TPSS predicts that BaGeF$_6$ in R$\bar{3}$m (+2.4% biaxial strain in the (0001) plane, other dimensions held) has a calculated direct gap E$_g$,dir of 6.065 eV.
DFT (r2SCAN) gives zircon-type ScPO$_4$ in I4$_1$/amd (+1.5% uniaxial strain along [110], other dimensions held) a calculated direct gap E$_g$,dir of 5.442 eV.
DFT-PBEsol predicts that Ba$_2$TiZrO$_6$ in P4/mmm (at 1.5 GPa) has a calculated direct gap E$_g$,dir of 2.014 eV.
DFT (r2SCAN) predicts that a sheet of MoSTe (-1% biaxial strain in its plane) has a calculated direct gap E$_g$,dir of 1.565 eV.
HSE06@PBE gives GeSi$_2$N$_4$ in Pm (at 10 GPa) a calculated direct gap E$_g$,dir of 5.785 eV.
GLLB-SC gives Ga$_3$PAs$_2$ in P3m1 (at 4 GPa) a calculated direct gap E$_g$,dir of 1.259 eV.
HSE06@PBE predicts that MgZnO$_2$ in Cm (+2.4% uniaxial strain along [010], other dimensions held) has a calculated direct gap E$_g$,dir of 3.586 eV. When MgZnO2 (alloy, P63mc) is measured, the band gap is 4.5 eV (film).
DFT-PBE predicts that K$_5$LiSe$_3$ in P$\bar{6}$2m (at 1 GPa) has a calculated direct gap E$_g$,dir of 1.480 eV.
HSE06@PBE gives Ge2N2O in Cmc21 (+0.8% biaxial strain in the (001) plane) a calculated direct gap E$_g$,dir of 4.295 eV.
PBE+U gives Li$_2$PbWO$_6$ in P4/m (remark: doubtful: the gap is so narrow that the bands may be crossed or inverted) a calculated direct gap E$_g$,dir of 0.082 eV.
DFT-PBE predicts that a sheet of InGaSe2 (+4.8% biaxial strain in its plane) has a calculated direct gap E$_g$,dir of 0.840 eV.
HSE06@PBE gives PbSrHf$_2$O$_6$ in Amm2 (on the lattice of BaSrHf2O6) a calculated direct gap E$_g$,dir of 4.973 eV.
GW (G₀W₀@PBE) gives Hf$_3$S$_4$Se$_2$ in P$\bar{3}$m1 (+2% biaxial strain in the (0001) plane) a calculated direct gap E$_g$,dir of 1.990 eV.
non-SCC DFTB+LJ (tight binding) predicts that h-BN (+2% uniaxial strain along [0001]) has a calculated direct gap E$_g$,dir of 3.480 eV. Experiment gives BN (hexagonal (layered), P63/mmc) a smallest direct gap of 6.42 eV (film, 300 K, photocurrent excitation spectroscopy).
LDA (VWN) predicts that hexagonal Ge$_2$Bi$_2$Te$_5$ has a calculated direct gap E$_g$,dir of 0.623 eV.
DFT-PBEsol gives Sn$_2$GeSiO$_8$ in C2 (+1.5% biaxial strain in the (100) plane) a calculated direct gap E$_g$,dir of 2.639 eV.
PBE0@PBE predicts that antifluorite Li$_2$Te (+2.25% uniaxial strain along [001]) has a calculated direct gap E$_g$,dir of 4.482 eV.
PBEsol+U predicts that CaCo$_2$S$_4$ in Fd$\bar{3}$m has a calculated direct gap E$_g$,dir of 1.519 eV.
DFT-PBE predicts that Ge2HfZrO6 in P4/mmm has a calculated direct gap E$_g$,dir of 1.431 eV.
HSE06+SOC gives PbSiCTe in R3m (at 3 GPa) a calculated direct gap E$_g$,dir of 0.684 eV.
HSE06@PBE gives KSnSb in P6$_3$mc a calculated direct gap E$_g$,dir of 0.521 eV.
GW (G₀W₀@PBE) gives rocksalt NaF in Fm$\bar{3}$m (at 6 GPa) a calculated direct gap E$_g$,dir of 11.55 eV. In experiments on NaF (NaCl structure, Fm-3m) at ambient pressure, the band gap is 11.6 eV.
RPBE gives ScTiTaO$_6$ in P4$_2$nm a calculated direct gap E$_g$,dir of 2.427 eV.
PBE0@PBE predicts that CsTlPb$_2$F$_6$ in R3 (+0.5% biaxial strain in the (0001) plane) has a calculated direct gap E$_g$,dir of 5.889 eV.